LaTaO4 (Cmc21), +1% uniaxial strain along [010] by PBEsol (remark: without LO-TO splitting) => top zone-centre optical mode 818 cm^-1 [experiment: unstrained LaTaO4 (P21/c): highest zone-centre phonon = 832 cm⁻¹ (polycrystal, 97.5% dense, infrared reflectivity fit)]
hexagonal LaIrPt (P-6m2, hexagonal) by GAM (remark: without LO-TO splitting) => top zone-centre optical mode 180 cm^-1
orthorhombic MnCo (Pmma, orthorhombic), at 2 GPa by PET-OMAD-S (machine-learned potential) (remark: without LO-TO splitting) => top zone-centre optical mode 309 cm^-1
tetragonal YZnSi (I41md, tetragonal) by SevenNet-l3i5 (machine-learned potential) (remark: without LO-TO splitting) => top zone-centre optical mode 345 cm^-1
1T-HfS2 (P-3m1) by rev-vdW-DF2 (remark: without LO-TO splitting) => top zone-centre optical mode 328 cm^-1 [experiment: highest zone-centre phonon = 338 cm⁻¹ (Raman at room temperature)]
Cu2CdSnSe3Te (Cm), -1% biaxial strain in the (010) plane by PBEsol (remark: without LO-TO splitting) => top zone-centre optical mode 220 cm^-1
trigonal LaAu2ZnSi2 (P-3m1, trigonal) by SevenNet-0 (machine-learned potential) (remark: without LO-TO splitting) => top zone-centre optical mode 264 cm^-1
rhombohedral CuCN (R3m, rhombohedral), on the lattice of AgCN by PET-MAD-S 1.6+D3(BJ) (machine-learned potential) (remark: doubtful: it relaxed to a cell whose proportions differ from the given one's by over 8%; without LO-TO splitting) => top zone-centre optical mode 2021 cm^-1
trigonal CaMgVI6 (P312, trigonal) by r²SCAN+D3(BJ) (remark: without LO-TO splitting) => top zone-centre optical mode 229 cm^-1
monoclinic SrAg2SiSTe3 (Cm, monoclinic), on the lattice of BaAg2SiSTe3 by r2SCAN (remark: without LO-TO splitting) => top zone-centre optical mode 492 cm^-1
Hf5Pd3 (P4/mmm) by HSE06 (remark: without LO-TO splitting) => top zone-centre optical mode 165 cm^-1
monoclinic AlBN2 (Cm, monoclinic) by rev-vdW-DF2 (remark: without LO-TO splitting) => top zone-centre optical mode 1115 cm^-1
Zn3PI3 (Pm) by PET-MAD-S 1.6+D3(BJ) (machine-learned potential) (remark: without LO-TO splitting) => top zone-centre optical mode 384 cm^-1
MoWO5 (Amm2) by HSE06 (remark: without LO-TO splitting) => top zone-centre optical mode 759 cm^-1
monoclinic Fr2Ga2Sb2O (C2/m, monoclinic) by PBEsol (remark: without LO-TO splitting) => top zone-centre optical mode 610 cm^-1
PtPd2Cd (P4/mmm) by HSE06 (remark: without LO-TO splitting) => top zone-centre optical mode 200 cm^-1
tetragonal MgCdZn2S4 (I-42m, tetragonal), +1.5% uniaxial strain along [110] by r2SCAN (remark: without LO-TO splitting) => top zone-centre optical mode 368 cm^-1
In4AlP4As (Imm2), +3% biaxial strain in the (010) plane by HSE06 (remark: without LO-TO splitting) => top zone-centre optical mode 385 cm^-1
rhombohedral Mg2Hg2ZnS5 (R3m, rhombohedral), -1.5% biaxial strain in the (11-20) plane by MACE-MPA-0 (machine-learned potential) (remark: without LO-TO splitting) => top zone-centre optical mode 362 cm^-1
tetragonal EuMg6In2 (P4/mmm, tetragonal) by HSE06 (remark: without LO-TO splitting) => top zone-centre optical mode 242 cm^-1
orthorhombic SiC (Imm2, orthorhombic), at 4 GPa by PBEsol (remark: without LO-TO splitting) => top zone-centre optical mode 944 cm^-1 [experiment: SiC (3-layer polytype, F-43m) at ambient pressure: highest zone-centre phonon = 795 cm⁻¹ (Raman)]
hexagonal Ta2VN3 (P-62c, hexagonal) by PBEsol (remark: without LO-TO splitting) => top zone-centre optical mode 765 cm^-1
cubic Y2PdAg (Fm-3m, cubic) by PBEsol (remark: without LO-TO splitting) => top zone-centre optical mode 163 cm^-1
tetragonal Mg2Os2P (P4/mbm, tetragonal) by PET-OMat-S (machine-learned potential) (remark: without LO-TO splitting) => top zone-centre optical mode 418 cm^-1
LuScGa4S8 (C2/m) by r2SCAN (remark: without LO-TO splitting) => top zone-centre optical mode 342 cm^-1
tetragonal HfZrTa2V4Ge4 (I4mm, tetragonal) by PBEsol (remark: without LO-TO splitting) => top zone-centre optical mode 334 cm^-1
Ta5V (Cmmm), +1.5% biaxial strain in the (010) plane by SevenNet-l3i5 (machine-learned potential) (remark: without LO-TO splitting) => top zone-centre optical mode 213 cm^-1
monoclinic ordered Ga0.4Al0.6P (Cm, monoclinic) by r2SCAN (remark: without LO-TO splitting) => top zone-centre optical mode 448 cm^-1
tetragonal ordered W0.625Mo0.375 (P-4m2, tetragonal) by PBEsol (remark: without LO-TO splitting) => top zone-centre optical mode 275 cm^-1
orthorhombic Y4S3O4 (Amm2, orthorhombic) by r²SCAN+D3(BJ) (remark: without LO-TO splitting) => top zone-centre optical mode 572 cm^-1
monoclinic NaGaAs (C2/m, monoclinic), -3% biaxial strain in the (001) plane, other dimensions held by PET-OMat-S (machine-learned potential) (remark: without LO-TO splitting) => top zone-centre optical mode 260 cm^-1
GeSn9 (R3m) by PBEsol (remark: without LO-TO splitting) => top zone-centre optical mode 209 cm^-1